Simulation summary

Crystal & Space group & Case & experimental value & Theory & Result \\
\hline
TiNb2N3 & Immm & +2% uniaxial strain along [001], other dimensions held & - & PBE & average nearest-neighbor distance 2.158 Å; d_min(Nb–first shell) 2.189 Å; d_max from Nb to its first coordination shell 2.256 Å \\
MgZnO2 & P3m1 & P3m1 order with 17% unlike pairs & - & MACE-MPA-0 (machine-learned potential) & cell volume per atom 12.3 Å³/atom \\
trigonal ordered Ga₀.₅Al₀.₅N & P3m1 & - & - & PBE & cell volume per atom 11.4 Å³/atom \\
MnNi2O4 & Fd-3m & - & - & r2SCAN & net spin moment 1.00 μB per atom \\
CoCl2 & - & sheet, +0.5% uniaxial strain in its plane, at right angles to a shortest lattice vector & - & r2SCAN & electron affinity χ 5.42 eV \\
3R-MoS2 & R3m & - & bulk modulus = 49 GPa (3-layer polytype, powder, 300 K, synchrotron X-ray diffraction) & PBE+D3(BJ) & compression modulus 63 GPa \\
rock-salt ZrN & Fm-3m & - & bulk modulus = 248 GPa & PBE & compression modulus 251 GPa \\
orthorhombic NbMoSi₄ & Cmmm & lattice parameters set to CoMoSi₄ values & - & PET-OMat-S (machine-learned potential) & compression modulus 258 GPa \\